DFT results

Calculations on orthorhombic calcium silicon nitride (structure relaxed at the r²SCAN level) with HISS yield a calculated min. direct gap of 5.47 eV. In experiments on CaSiN2 (Pbca), the optical gap is 4.16 eV (orthorhombic, powder, diffuse reflection spectrum).
With PBE+D3, we obtain for B1 calcium sulfide a high-frequency dielectric constant ε$_∞$ of 5.08.
With LAK, we obtain for RbPb$_2$Cl$_5$ (space group P2$_1$/c, No. 14) an a of 9.074 Å, a lattice constant b of 8.126 Å, a lattice constant c of 12.739 Å and a lattice angle β of 90.21 degrees.
With BEEF-vdW, we obtain for 3R-zirconium dichloride (space group R3m, No. 160) an a of 3.425 Å and a lattice constant c of 20.404 Å. When ZrCl2 (R3m) is measured, a = 3.38 Å (3-layer polytype).